First-principles data

ordered HgS0.5Se0.5 in #156 by PET-OMat-S+D3(BJ) (machine-learned potential) -> V/N 27.7 Å3/atom
As2GaIn2P in #156, +3% uniaxial strain parallel to [0001] by PBEsol -> V/N 25.9 Å3/atom
C in #227, (001) in-plane biaxial strain of +1% by PBEsol -> V/N 5.7 Å3/atom; vs lab value: unstrained C (Fd-3m): volume 5.67 Å³/atom (293 K, diffraction)
AlCsH4 in #119 by MACE-MPA-0 (machine-learned potential) -> V/N 18.8 Å3/atom
ordered In0.5Al0.5Sb in #160 by PBE -> V/N 33.2 Å3/atom
O3SrTi in #38, under 3 GPa by rigid-ion Morse (force field) -> V/N 11.9 Å3/atom; vs lab value: O3SrTi (Pm-3m) at ambient pressure: volume 11.91 Å³/atom (diffraction)
Ag3Mo2Ru3 in #38 by MACE-MPA-0 (machine-learned potential) -> V/N 15.7 Å3/atom
NaRb5Se3 in #189 by r2SCAN -> V/N 41.0 Å3/atom
H2Pb in #136, under 16 GPa by PBE -> V/N 12.0 Å3/atom
orthorhombic tridymite (O2Si) in #20, (001) in-plane biaxial strain of -2.4% by PET-MAD-S 1.6 (machine-learned potential) -> V/N 14.2 Å3/atom; vs lab value: unstrained O2Si (C2221): volume 15.08 Å³/atom (diffraction)
Ag in Fm-3m, +1.5% uniaxial strain along [110] by SCC-DFTB (tight binding) -> V/N 19.3 Å3/atom; vs lab value: unstrained Ag (Fm-3m): volume 17.06 Å³/atom (diffraction)
rock-salt NSc in #225 by RPBE -> V/N 11.8 Å3/atom; vs lab value: volume 10.94 Å³/atom (diffraction)
Li2O4PbTi in #119 by PBE -> V/N 12.7 Å3/atom
Co2Ga10ScY in #47 by optB88-vdW -> V/N 17.1 Å3/atom
wurtzite GaP in P63mc by GFN1-xTB (tight binding) -> V/N 22.5 Å3/atom; vs lab value: GaP (F-43m): volume 20.24 Å³/atom (diffraction)
MgCdZnO3 in P21, -1.5% biaxial strain in the (001) plane by PBEsol (remark: doubtful: it relaxed to a cell whose proportions differ from the given one's by over 8%) -> V/N 13.0 Å3/atom